Computed values

| Formula | System | Functional | Electron affinity [eV] | lab value |
|---|---|---|---|---|
| 2H β-gallium monoselenide | ultrathin sheet, 4 layers | HSE06@PBE | 3.78 | GaSe (phase not stated): electron affinity = 3.35 eV |
| wurtzite zinc telluride(11$\bar{2}$0) slab | 6.4 Å film | PBE+D3(BJ) | 3.25 | ZnTe (F-43m): electron affinity = 3.53 eV |